Simulation summary

A freestanding sheet of 1T-tantalum(IV) sulfide in P-3m1, no. 164 (2 layers) was studied in rev-vdW-DF2, where its calculated energy band gap equals 0.0 eV.
A (010) slab of Ge<sub>2</sub>BiSbTe<sub>5</sub> in Cm, no. 8 (12.1 Å film) was studied in PBEsol, where its surface energy γ equals 0.2 J m⁻².
NbWSSe<sub>3</sub> in P3m1, no. 156 was studied in r²SCAN+D3(BJ) (remark: doubtful), where its DOS within ~0.4 eV of E<sub>F</sub> equals 0.389 states/eV per atom.
Within PBEsol, Nb<sub>7</sub>MoN<sub>8</sub> in Pmm2, no. 25 is found to have a DOS within ~0.4 eV of E<sub>F</sub> of 0.226 states/eV per atom.
A (100) slab of Sn<sub>2</sub>SSe in Pmn2<sub>1</sub>, no. 31 (4.1 Å film) was studied in HSE06, where its calculated energy band gap equals 1.5 eV.
A (11-20) slab of HgZnSSe in P3m1, no. 156 (4.1 Å film) was studied in PBEsol, where its surface energy γ equals 0.2 J m⁻².
Within PBEsol, Na<sub>2</sub>TaNbO<sub>6</sub> in R3, no. 146 is found to have a Hill shear modulus of 68.57 GPa, an E<sub>Hill</sub> of 174.6 GPa, a max. Γ phonon freq. (computed cell) of 922.4 cm^-1, a VRH Poisson's ratio of 0.273, a polycrystalline P-wave velocity of 6.148 km s⁻¹ and a polycrystalline shear wave velocity of 3.436 km s⁻¹.
In<sub>2</sub>Ga<sub>2</sub>AlP<sub>5</sub> in R3m, no. 160 was studied in LDA (remark: doubtful: it includes the strain energy of another functional's geometry), where its E<sub>form</sub> equals -0.3 eV atom⁻¹.
Within PET-OMAD-S (machine-learned potential), palladium disulfide (PdS<sub>2</sub>) in Pbca, no. 61 is found to have a mean atomic volume of 19 Å³ per atom. When it is measured, the volume is 18.99 Å³/atom (diffraction).
CsRbAgSbCl<sub>6</sub> in F-43m, no. 216 was studied in HSE06@PBE, where its calculated energy band gap equals 2.2 eV.
Within PBE, Se<sub>Zn</sub><sup>0</sup> in MgZnSe<sub>2</sub> in P3m1, no. 156 (36-atom cell, from the pure elements) is found to have a defect formation enthalpy ΔH<sub>f</sub> of 2.9 eV.
A freestanding sheet of WMo<sub>3</sub>S<sub>8</sub> in Cm, no. 8 (1 layer) was studied in HSE06, where its ionisation energy equals 6.3 eV.
Within r2SCAN, B<sub>C</sub> (site 1 of 4) in Nb<sub>2</sub>CN in Pm, no. 6 (12.5% B) is found to have a DOS within ~0.4 eV of E<sub>F</sub> of 0.336 states/eV per atom.
A (100) slab of Ca<sub>4</sub>P<sub>2</sub>O in I4/mmm, no. 139 (9.0 Å film) was studied in r²SCAN+rVV10, where its electron affinity (EA) equals 2.0 eV.
Within r2SCAN, rock-salt lithium chloride in Fm-3m, no. 225 is found to have a mean atomic volume of 16 Å³ per atom. As measured, LiCl (Fm-3m) has a volume of 17.00 Å³/atom (diffraction).
Within LDA, a freestanding sheet of stannous oxide (SnO) in Pmn2<sub>1</sub>, no. 31 (1 layer) is found to have a hole eff. mass (directional harmonic avg.) of 0.960 m_e.
A (100) slab of Pt<sub>3</sub>In<sub>5</sub>Ga in I-4m2, no. 119 (9.1 Å film) was studied in AM05, where its work function φ equals 4.1 eV.
Al<sub>2</sub>B<sub>4</sub>PN<sub>5</sub> in C222, no. 21 was studied in PBEsol, where its mean atomic volume equals 8 Å³ per atom.
Within r2SCAN, C substituting for N (3-fold site) in GaB2N3 in Imm2 (1 in 15) is found to have an a-axis lattice constant of 2.723 angstrom, a lattice parameter b of 8.278 angstrom, a c of 4.004 angstrom, a mean dopant-site bond length (CN = 3) of 1.626 angstrom and a volume change per atom of 0.834 %.
A (11-20) slab of PbCdSSe in P3m1, no. 156 (6.1 Å film) was studied in HSE06@PBE, where its ionisation energy equals 5.3 eV.
Within PBEsol, a (010) slab of CoAuSi<sub>2</sub> in Pmn2<sub>1</sub>, no. 31 (16.4 Å film) is found to have a work function φ of 4.9 eV.
A (001) slab of tin(IV) sulfide (SnS<sub>2</sub>) in Fd-3m, no. 227 (7.8 Å film) was studied in PBEsol, where its mean distance to the closest neighbouring atom equals 2.516 angstrom, its distance between the top and bottom atomic planes of the slab equals 5.647 angstrom and its min. internuclear distance equals 2.466 angstrom.
A (010) slab of In<sub>2</sub>GaAlAs<sub>4</sub> in Cm, no. 8 (4.2 Å film) was studied in PET-OMAD-S (machine-learned potential), where its surface energy γ equals 0.5 J m⁻².
Within PBE, a (111) slab of calcium fluoride (CaF<sub>2</sub>) in Fm-3m, no. 225 (15.9 Å film) is found to have a calculated minimum direct band gap of 6.865 eV. Experimentally, bulk CaF2 (fluorite, Fm-3m) has a smallest direct gap of 11.7 eV (single crystal, Γ15-Γ1 interband transition, above exciton peak, reflection spectra).
Zr<sub>3</sub>SnS<sub>8</sub> in P-3m1, no. 164 was studied in optB86b-vdW, where its DOS within ~0.4 eV of E<sub>F</sub> equals 0.115 states/eV per atom.
Within PBE+D3(BJ), V<sub>Ge</sub><sup>0</sup> in a sheet of SnGeC<sub>2</sub> (32-atom cell) is found to have a work function φ of 4.5 eV.
A (110) slab of KInS<sub>2</sub> in I-42d, no. 122 (7.6 Å film) was studied in PBE, where its calculated energy band gap equals 2.1 eV.
Ge<sub>Ga</sub> in zinc-blende gallium(III) phosphide in F-43m, no. 216 (1 in 16) was studied in PBE, where its a-axis lattice constant equals 5.522 angstrom, its mean dopant-site bond length (CN = 4) equals 2.436 angstrom and its volume change per atom equals 0.955 %.
Within LDA, a sheet of ZrMoS4 in Pmma (1 layer) is found to have a work function φ of 6.4 eV.
NbW<sub>3</sub>C<sub>4</sub> in Imm2, no. 44 was studied in PET-OMat-S (machine-learned potential), where its Hill shear modulus equals 234.1 GPa and its E<sub>Hill</sub> equals 574.2 GPa.
A (010) slab of Pt<sub>2</sub>GeSi in Pmc2<sub>1</sub>, no. 26 (18.0 Å film) was studied in PBEsol, where its calculated energy band gap equals 0.0 eV.
The (11-20) surface of HfZr2NbN4 in P-6m2 (6.2 Å film) was studied in PBEsol, where its mean distance to the closest neighbouring atom equals 2.108 angstrom, its distance between the top and bottom atomic planes of the slab equals 4.604 angstrom and its min. internuclear distance equals 1.999 angstrom.